Computed values

With r2SCAN, we obtain for UNiAs2 (P4/nmm) a density of 10.14 g/cm³, a cohesive energy of 4.73 eV/atom and a states at Fermi level of 0.58 per eV per atom.

With the Bethe-Salpeter equation (on r2SCAN's bands), we obtain for CsTl$_3$F$_4$ (Cm) a binding energy of the lowest singlet exciton by the Bethe-Salpeter equation of 0.595 eV, a height of the first bright exciton above the lowest singlet of 0.000 meV, a total oscillator strength of the first bright exciton of 1.71 per nm³, a best-polarised oscillator strength of the first bright exciton of 5.1 per nm³ and a height of the lowest singlet exciton above the lowest triplet of 486.2 meV.

Calculations on RhSbTe (P2$_1$3) with PBE yield a volume of 22.7 Å³/atom.

Calculations on HfMoSn$_4$ (P4/nbm) with r2SCAN yield a formation energy of -0.09 eV/atom.

With HSE06, we obtain for K2Cu2GeS4 (P1) a calculated least direct gap of 1.97 eV, a density of 3.35 g/cm³ and an energy above competing phases of 38 meV/atom.

With LDA against the same mixture, we obtain for Rb$_2$CoS$_3$ (C2/m) (compare: mixture) an energy in LDA above the mixture of its competing phases of 81 meV per atom.

With r2SCANh, we obtain for PbGeF$_6$ (R-3m) a formation energy of -2.71 eV/atom.

With PBE, we obtain for HfTa$_3$O$_6$ (R-3) (non-spin-polarized) a volume of 14.2 Å³/atom.

Calculations on La$_2$GeAs (I4$_1$/amd) with r2SCAN yield a shear modulus of 27 GPa and a Young's modulus of 72 GPa.

With r2SCAN, we obtain for Th$_3$O$_4$TeSe (I4mm) a bulk modulus of 81 GPa.

Calculations on Hf$_3$In (Pm-3n) with r2SCAN yield a formation energy of -0.15 eV/atom.

Calculations on NaBe$_2$CrO$_4$ (R-3m) with r2SCAN+U yield a volume of 8.6 Å³/atom.

Calculations on Li$_3$Cr$_3$V$_2$S$_8$ (P-3m1) (transition: Curie) with r2SCAN fit to orders, Monte Carlo yield a Curie temperature by the fit to orders of 244 K.

With HSE06, we obtain for Ti2GeO6 (C2) a calculated band gap of 4.59 eV.

When Mn3As2 (C2/m) is measured, the ordered moment is 4.48 μB (for Mn, give or take 0.13, the largest of four Mn sites, at 3 K, by neutron diffraction, on a powder) and the saturation moment per atom is 0.1938 μB (magnetometry). Calculations on Mn3As2 (P-4m2) with r2SCAN yield a largest atomic moment of 3.94 μB, a magnetisation of 0.00 T, a size of the spin polarisation at Fermi level of 0.0 % and a lead of parallel spins over the best other order of -365 meV per magnetic atom.

As measured, CuV2O6 (P-1) has an ordered moment of 0.72 μB (for Cu, assuming one of two possible magnetic structures, extrapolated to 0 K, by neutron diffraction, on a powder). Calculations on copper metavanadate (CuV$_2$O$_6$) (Cmmm) with r2SCAN (remark: the magnetic order is undecided) yield a largest atomic moment of 0.67 μB, a magnetisation of 0.06 T and a lead of parallel spins over the best other order of 0.0 meV per magnetic atom.

With r2SCAN, we obtain for Ag$_3$Hf$_2$F$_{14}$ (C2/m) a formation energy of -2.74 eV/atom.

Calculations on VOs2 (Pnma) with r2SCAN yield a formation energy of -0.09 eV/atom.

Calculations on LiMg2GaS4 (I-4) with HSEsol yield a calculated least direct gap of 4.09 eV and a density of 2.52 g/cm³.

With r2SCAN+U, we obtain for Li$_3$Cu$_2$FeO$_6$ (C2/m) a calculated least direct gap of 1.28 eV.

With r2SCAN, we obtain for Mn2NiZnAs2 (C2) a density of 6.88 g/cm³, an energy above competing phases of 150 meV/atom, a cohesive energy of 3.29 eV/atom and a states at Fermi level of 0.09 per eV per atom.

Calculations on Na2MnCl4 (Pbam) with r2SCAN+U (remark: the magnetic order is undecided) yield a magnetic moment of 0.00 μB/atom.

Calculations on Pd2InBi (P4/mmm) with r2SCAN yield a bulk modulus of 106 GPa.

Calculations on O3-NaScO2 (R-3m) with PBE yield a formation energy of -2.84 eV/atom.

Calculations on Ru$_2$B (Pnnm) with PBE yield a shear modulus of 79 GPa and a Young's modulus of 214 GPa.

With PBEsol+DMFT at 600 K with a fixed double counting, paramagnetic, we obtain for Cr$_5$Ga$_3$ (I4/mcm) (double counting: fixed, kelvin: 600) a paramagnet's gap by DMFT of 0.0 eV, a paramagnet's largest lasting local moment along one axis by DMFT of 3.3 μB and a largest instantaneous local moment along one axis by DMFT of 3.62 μB.

Calculations on Ti$_2$RhIr (I4/mmm) with PBE yield a density of 10.79 g/cm³, an energy above competing phases of -13 meV/atom, a cohesive energy of 6.71 eV/atom and a states at Fermi level of 1.23 per eV per atom.

Calculations on Lu2ZrSbO4 (P4/mmm) with r2SCAN yield a formation energy of -3.18 eV/atom.

Calculations on Li$_2$ZrS$_3$ (C2/m) with PBE yield a volume of 18.1 Å³/atom.

Calculations on CuCr2S4 (P21/m) with PBE yield a density of 4.24 g/cm³, an energy above competing phases of 201 meV/atom, a cohesive energy of 3.87 eV/atom and a states at Fermi level of 0.41 per eV per atom.

Calculations on SbTeCl (P6$_3$mc) with r2SCAN+rVV10 yield a calculated excess of a free layer's least direct gap over its band gap of 0.41 eV, a depth of a free layer's highest filled level below the vacuum's of 6.30 eV, a step in the vacuum level across a free layer of 1.24 eV, a calculated excess of a free layer's band gap over the crystal's of 0.71 eV and a net moment of a free layer of 0 μB per nm².

Calculations on RbCoO$_2$ (P4$_1$2$_1$2) with r2SCAN+U yield a largest atomic moment of 2.69 μB, a magnetisation of 0.00 T and a lead of parallel spins over the best other order of -252 meV per magnetic atom.